Crystal	Space group	System	lab value	Method	Average volume per atom [A^3/atom]
orthorhombic Mn4NiZn5	Cmmm	+2% equibiaxial strain in (001)	-	PET-OMat-S (machine-learned potential)	13
cubic perovskite PbSnO3	Pm-3m	-	PbSnO3 (Fd-3m): volume = 15.39 Å³/atom (diffraction)	PBE+U	14
tetragonal SrAl2ZrO6	P4/mmm	at a pressure of 9 GPa	-	SevenNet-0 (machine-learned potential)	10
Sr2TiIrS6	I4/m	at 6 GPa	-	DFT-PBE	20